TaCo₃ (space group I4/mmm, No. 139) by r²SCAN => largest atomic moment 1.28 μB, magnetisation 0.71 T, size of the spin polarisation at Fermi level 66 %, lead of parallel spins over the best other order 64 meV per magnetic atom
Na₂CuMnF₆ (space group P2₁/c, No. 14) by r²SCAN (remark: the magnetic order is undecided) => largest atomic moment 3.99 μB, magnetisation 0.39 T, lead of parallel spins over the best other order -132 meV per magnetic atom
ThMnCoGe₂ (space group P4/nmm, No. 129) by r²SCAN => largest atomic moment 3.74 μB, magnetisation 0.00 T, size of the spin polarisation at Fermi level 0.0 %, lead of parallel spins over the best other order -92.3 meV per magnetic atom
BaGdTe₂I (space group Pnma, No. 62) by r²SCAN+rVV10 => largest atomic moment 7.02 μB, magnetisation 0.00 T, lead of parallel spins over the best other order -2 meV per magnetic atom
potassium tetrafluoroferrate(III) (KFeF₄) (space group Cmcm, No. 63) by r²SCAN+U => largest atomic moment 4.03 μB, magnetisation 0.00 T, lead of parallel spins over the best other order -96 meV per magnetic atom
VReCl₆ (space group Pnnm, No. 58) by r²SCAN+U => largest atomic moment 2.53 μB, magnetisation 0.32 T
RbOsO₃ (space group R3̄m, No. 166) by r²SCAN => largest atomic moment 1.07 μB, magnetisation 0.00 T, lead of parallel spins over the best other order -165 meV per magnetic atom
Mg₃MnS₄ (space group Cmmm, No. 65) by r²SCAN => largest atomic moment 4.38 μB, magnetisation 0.00 T, lead of parallel spins over the best other order -17 meV per magnetic atom
Hf₃Fe₂IrSb₃ (space group Imm2, No. 44) by PBE => largest atomic moment 1.01 μB, magnetisation 0.13 T, size of the spin polarisation at Fermi level 88 %, lead of parallel spins over the best other order 23 meV per magnetic atom
Cr₂VWO₈ (space group Imm2, No. 44) by r²SCAN+U => largest atomic moment 2.40 μB, magnetisation 0.66 T, lead of parallel spins over the best other order 10.2 meV per magnetic atom
MgHfFe₄ (space group F4̄3m, No. 216) by r²SCAN => largest atomic moment 2.49 μB, magnetisation 1.11 T, size of the spin polarisation at Fermi level 68 %, lead of parallel spins over the best other order 44 meV per magnetic atom
InUNS₂ (space group P4/nmm, No. 129) by r²SCAN (remark: the magnetic order is undecided) => largest atomic moment 1.45 μB, magnetisation 0.20 T, size of the spin polarisation at Fermi level 82 %, lead of parallel spins over the best other order 0.0 meV per magnetic atom
Ra5Ni5F29 (space group P1) by r²SCAN+U (remark: the magnetic order is undecided) => largest atomic moment 0.87 μB, magnetisation 0.02 T, lead of parallel spins over the best other order 0.0 meV per magnetic atom
Bi₂ZnFeO₆ (space group Pm, No. 6) by r²SCAN+U => largest atomic moment 3.35 μB, magnetisation 0.00 T, lead of parallel spins over the best other order -15 meV per magnetic atom
Ba₂BiCuO₆ (space group Fm3̄m, No. 225) by r²SCAN => largest atomic moment 0.68 μB, magnetisation 0.00 T, size of the spin polarisation at Fermi level 0.0 %, lead of parallel spins over the best other order -55 meV per magnetic atom
VCrP (space group P6̄2m, No. 189) by r²SCAN => largest atomic moment 0.51 μB, magnetisation 0.08 T, size of the spin polarisation at Fermi level 37 %, lead of parallel spins over the best other order -1 meV per magnetic atom
NaNi₃O₄ (space group Immm, No. 71) by r²SCAN+U => largest atomic moment 1.67 μB, magnetisation 0.16 T, size of the spin polarisation at Fermi level 100 %, lead of parallel spins over the best other order -65 meV per magnetic atom
tetragonal cupric ferrite by r²SCAN+U => largest atomic moment 3.97 μB, size of the spin polarisation at Fermi level 100 %
NiVF6 (space group R-3) by r²SCAN+rVV10 => largest atomic moment 1.71 μB, magnetisation 0.00 T, lead of parallel spins over the best other order -20 meV per magnetic atom
Cs₃Mn₄Fe₂Sb₆ (space group C2/m, No. 12) by r²SCAN (remark: the magnetic order is undecided) => largest atomic moment 4.04 μB, magnetisation 0.22 T, size of the spin polarisation at Fermi level 100 %, lead of parallel spins over the best other order -252 meV per magnetic atom
KCu3O4 (space group P4/mmm) by HSE06 => largest atomic moment 0.69 μB, magnetisation 0.00 T
Pa₃TaSb₅ (space group P6₃/mcm, No. 193) by r²SCAN+rVV10 => largest atomic moment 0.91 μB, magnetisation 0.18 T, size of the spin polarisation at Fermi level 6 %, lead of parallel spins over the best other order 6 meV per magnetic atom
Ti₅Sn (space group Cmmm, No. 65) by r²SCAN => largest atomic moment 1.57 μB, magnetisation 0.46 T, size of the spin polarisation at Fermi level 37 %, lead of parallel spins over the best other order 9 meV per magnetic atom
Fe₂AlB₂ MAB phase by PBE => largest atomic moment 1.31 μB, magnetisation 0.67 T, size of the spin polarisation at Fermi level 7 %, lead of parallel spins over the best other order 19 meV per magnetic atom; vs measured: ordered moment 1.4 μB (orthorhombic AlFe2B2 type, for Fe, neutron powder diffraction), saturation moment per atom 0.5 μB (orthorhombic AlFe2B2 type, powder, SQUID magnetometry)
Fe7O9F3 (space group R3) by r²SCAN+U => largest atomic moment 4.00 μB, magnetisation 0.29 T, lead of parallel spins over the best other order -231.1 meV per magnetic atom
U₂BC (space group Cmcm, No. 63) by PBE => largest atomic moment 0.66 μB, magnetisation 0.00 T, size of the spin polarisation at Fermi level 0.0 %, lead of parallel spins over the best other order -2 meV per magnetic atom
LiMn₂F₆ (space group P321, No. 150) by r²SCAN+U => largest atomic moment 4.16 μB, magnetisation 1.03 T, lead of parallel spins over the best other order 3 meV per magnetic atom
CuZn(OH)2F2 (space group Fdd2) by r²SCAN+rVV10 => largest atomic moment 0.68 μB, magnetisation 0.00 T, lead of parallel spins over the best other order -22 meV per magnetic atom
Gd₂Mn₂Cl (space group R3̄m, No. 166) by PBE => largest atomic moment 7.10 μB, magnetisation 1.41 T, size of the spin polarisation at Fermi level 20 %
Mn₅Be₂P (space group I4/mcm, No. 140) by r²SCAN => largest atomic moment 3.27 μB, magnetisation 1.11 T, size of the spin polarisation at Fermi level 19 %
Li₃Cr₂O₅ (space group C2, No. 5) by r²SCAN+U (remark: the magnetic order is undecided) => largest atomic moment 2.31 μB, magnetisation 0.69 T, lead of parallel spins over the best other order 2 meV per magnetic atom
Lu₅Mg₂₄ (space group I4̄3m, No. 217) by r²SCAN => largest atomic moment 0.12 μB, magnetisation 0.01 T, size of the spin polarisation at Fermi level 9 %